the RPA on two polymorphs run on chalcopyrite AIS finished: RPA correction to the energy relative to the starting structure = 0.0 meV/atom, RPA relative energy (starting structure as zero) = 0.0 meV/atom
r²SCAN+U run on monoclinic Hf2ZnCu5Cs4F24 (C2/m) (remark: the magnetic order is undecided) finished: net magnetic moment μ = 0.03 μ_B/atom
r2SCAN meta-GGA run on orthorhombic Cr3Ti2ZrGe3(122) surface (Amm2) finished: surface energy = 1.88 J m-2
r²SCAN+rVV10 run on monoclinic Sn2Bi4Te9 (C2/m), non-spin-polarized finished: ρ = 7.24 g/cc, cohesive energy per atom = 2.89 eV per atom, total density of states (TDOS) at EF = 0.241 per eV per atom
r2SCAN meta-GGA run on ScGe3N5 (Pbca) finished: calculated band-gap energy = 3.28 eV
r²SCAN+rVV10 run on monoclinic BaSbAs2 (C2/m) finished: ρ = 5.72 g/cc, cohesive energy per atom = 3.55 eV per atom, total density of states (TDOS) at EF = 0.052 per eV per atom
HSE06 hybrid DFT run on cubic lithium rhenate(VII) (I-43m) finished: calculated minimum vertical gap between the valence and conduction bands = 6.00 eV
r2SCAN meta-GGA run on tetragonal barium manganese arsenide (I4/mmm) finished: net magnetic moment μ = 0.00 μ_B/atom
r²SCAN+rVV10 run on orthorhombic Bi3LaO6 (Cmcm) finished: ρ = 8.61 g/cc, ΔE vs. competing phases = 15 meV/atom, cohesive energy per atom = 4.86 eV per atom
HSE06+D3 run on triclinic CrP2N5 (P-1) finished: maximum local magnetic moment = 3.07 Bohr magnetons, μ0M = 0.00 T, energy of the lowest non-ferromagnetic order relative to the ferromagnetic state = -10 meV per magnetic atom
r2SCAN meta-GGA run on monoclinic indium orthovanadate (C2/m) finished: V/N = 12.5 Å³ per atom [experiment: InVO4 (Cmcm): volume = 13.53 Å³/atom (diffraction)]
r2SCAN meta-GGA run on Ruddlesden-Popper Cr2Sr3O7 finished: maximum local magnetic moment = 1.59 Bohr magnetons, μ0M = 0.00 T, unsigned degree of spin polarisation at EF = 0.00 %